Simulation summary

We ran r2SCAN+rVV10 on Rb4MgBr6 (#167) and found that its net magnetic moment is 0.0 μB/atom.
When YBiO3 (#161) is calculated with HSE06, the computed band gap is 4.5 eV. In the lab, YBiO3 (defective fluorite-type cubic, Fm-3m) shows a smallest direct gap of 3.6 eV (film, spectroscopic ellipsometry and optical transmission).
When the (40-1) surface of In3Te2Se2 (#12) is calculated with r2SCAN+rVV10, the work function is 4.5 eV.
When a dilute Zr impurity in β-elemental tantalum (#136) is calculated with r²SCAN, the heat of solution of Zr on Ta's site is 0.28 eV, the heat of solution of Zr on Ta's site at saturation is 0.28 eV and the change of volume by one atom of Zr on Ta's site is 3.9 Å³.
When the (111) surface of D03 FeCo3 is calculated with r²SCAN, the surface energy is 2.6 J/m2.
We ran the study of a defect (r2SCAN+rVV10, against HSE06's band edges) on an iron interstitial in Mg3HgTe4 (#215) and found that its defect's formation energy in mid-gap, under the growth that favours it is 1.47 eV and its interstitial's formation energy in mid-gap, from its element is 1.47 eV.
When dysprosium orthoniobate (#88) is calculated with HSE06 (remark: 4f levels left out), the computed band gap is 5.6 eV. As measured, DyNbO4 (monoclinic fergusonite, C2/c) has a band gap of 4.9 eV (powder, 300 K, diffuse reflectance).
When Ag3VO4 (C2/c) is calculated with HSE06 (remark: without LO-TO splitting), the highest zone-center phonon frequency is 873 cm-1. Measurements on it find a highest zone-centre phonon of 822 cm⁻¹ (powder, 295 K, Raman spectroscopy).
When the (20-1) surface of Zr8C3N2 (#12) is calculated with r²SCAN, the surface energy is 1.8 J/m2.
When stannite Cu2CdSnSe4 (I-42m) is calculated with GGA-PBEsol, the net magnetic moment is 0.0 μB/atom.
When the (100) surface of ZrTi2S (#63) is calculated with r²SCAN, the work function is 3.2 eV.
When Mg3Ag2 (#139) is calculated with r2SCAN+rVV10, the net magnetic moment is 0.0 μB/atom.
We ran r²SCAN on the (101) surface of ThPt2Ge2 (P4/nmm) and found that its work function is 3.4 eV.
When Fe2Co3Si (Cmmm) is calculated with r²SCAN, the largest atomic moment is 3.11 μB, the magnetisation is 1.87 T, the size of the spin polarisation at Fermi level is 1 % and the lead of parallel spins over the best other order is 165 meV per magnetic atom.
We ran LDA on Mg2Ag5Al (#55) and found that its bulk modulus is 106 GPa.
We ran r²SCAN on the (010) surface of wolframite-type scandium orthotantalate and found that its semilocal electron affinity is 2.71 eV and its semilocal ionisation energy is 7.36 eV.